Calculated properties

formula  symmetry  experimental value  theory  V/N [A^3/atom]
KLiSi2O5  P21  volume 12.99 Å³/atom (150 K, diffraction)  r2SCAN+rVV10  12.8
cubic TcRePb2O6  Fm-3m, #225  -  r²SCAN  12.7